- InSiTe3, sheet, -3% biaxial strain in its plane: HSEsol computed band gap 1.4 eV
- lutetium tungsten fluoride LuWF₆ in Fm3̄m, No. 225: DFT (PBEsol) (remark: doubtful: two programs disagree under PBEsol) lowest optical phonon at the zone centre (negative if imaginary) 47.61 cm⁻¹
- WMoO6 in R3m, -0.5% biaxial strain in the (0001) plane: MS2 mean electron mass 0.83 m_e
- Mg₄LaGa₃ intermetallic in P4/mmm, No. 123: HISS (remark: without LO-TO splitting) top optical phonon 277 cm-1
- NiPt2Cu3 in Pmmm: SevenNet-l3i5 (machine-learned potential) shear modulus (Hill average) 69.55 GPa, Young's modulus (Hill average) 184.5 GPa, Poisson's ratio (Hill average) 0.327, longitudinal speed of sound in a polycrystal 4.449 km/s, transverse speed of sound in a polycrystal 2.258 km/s, elastic Debye temperature 320.6 K
- Ni₂In₃ intermetallic in P3̄m1, No. 164, +2.4% axial strain in the [0001] direction: SCAN density of states within about 0.2 eV of the Fermi level 0.300 states/eV per atom
- Ni₃Ga intermetallic in I4/mmm, No. 139, -0.75% axial strain in the [110] direction: AM05 (remark: doubtful: the average over energy may be far from the value at the Fermi level itself, and can even change the other way) density of states within about 0.2 eV of the Fermi level 1.294 states/eV per atom
- Hf2ZrMoSe8 in C2/m: r2SCAN+rVV10 (remark: doubtful: the cell isn't fully relaxed) energy of formation -1.2 eV/atom
- zirconium palladium silicide Zr₄PdSi₄ in C2/m, No. 12: DFT (PBEsol) energy of formation -1.0 eV/atom
- CaPb₂ intermetallic in R3̄m, No. 166: DFT (r2SCAN) bulk modulus 33 GPa
- iron boride Fe₂B in I4/mcm, No. 140, 120° spiral magnetic order: DFT (PBEsol) density of states within about 0.4 eV of the Fermi level 1.182 states/eV per atom, largest spin moment on one atom 1.206 μB, energy relative to the parallel start 91.43 meV per Fe atom; vs experiment: Fe2B (tetragonal CuAl2-type, I4/mcm): ordered moment 1.9 μB (for Fe)
- CsOsF6 in R-3m, +1% uniaxial strain along [1-100], other dimensions held: DFT (PBEsol) computed band gap 1.2 eV